Simulation summary

Al2Cu9Co in No. 164, 2.5 GPa by DFT-PBEsol -> volume 12 Å³ per atom
ditantalum pentoxide (Ta2O5) in No. 59, under biaxial strain of +0.75% in the (001) plane by DFT-PBEsol -> volume 14 Å³ per atom [lab value: unstrained Ta2O5 (Pmmm): volume = 12.73 Å³/atom (diffraction)]
ordered Sn0.2Si0.8 in No. 8, under biaxial strain of +2.4% in the (001) plane by GFN1-xTB (tight binding) -> volume 25 Å³ per atom
C15 CaPd2 in Fd-3m by DFT-PBEsol -> volume 18 Å³ per atom
copper(I) chromite (CuCrO2) in No. 12, under biaxial strain of +0.5% in the (001) plane by DFT-PBEsol -> volume 11 Å³ per atom [lab value: unstrained CuCrO2 (R-3m): volume = 10.91 Å³/atom (diffraction)]
Mg3ZnO4 in R3m, +2% biaxial strain in the (0001) plane by DFT-PBE -> volume 10 Å³ per atom
Os3Si in Fm-3m by MS2 -> volume 14 Å³ per atom
ZnGe4S5 in No. 139 by DFT-PBEsol -> volume 18 Å³ per atom
In4AlP5 in Imm2 by DFT-PBE -> volume 25 Å³ per atom
ordered Ga0.25Al0.75P in No. 8 by DFT-PBEsol -> volume 20 Å³ per atom
GaIn5Te2Se4 in No. 156, under biaxial strain of +2.4% in the (0001) plane by PBE+D3(BJ) -> volume 31 Å³ per atom
TaHfSi2 in No. 65 by PET-OMAD-S (machine-learned potential) -> volume 16 Å³ per atom
Hf3NbC4 in Pm-3m, at 4 GPa by DFT-r2SCAN -> volume 12 Å³ per atom
In5PAs4 in I-4 by DFT (LDA) -> volume 27 Å³ per atom
Al4Ni3 in No. 12, uniaxial [010] strain of -1% by SevenNet-l3i5 (machine-learned potential) -> volume 14 Å³ per atom
SnZnMgGeO6 in No. 146, 6 GPa by MACE-MPA-0+D3(BJ) (machine-learned potential) -> volume 10 Å³ per atom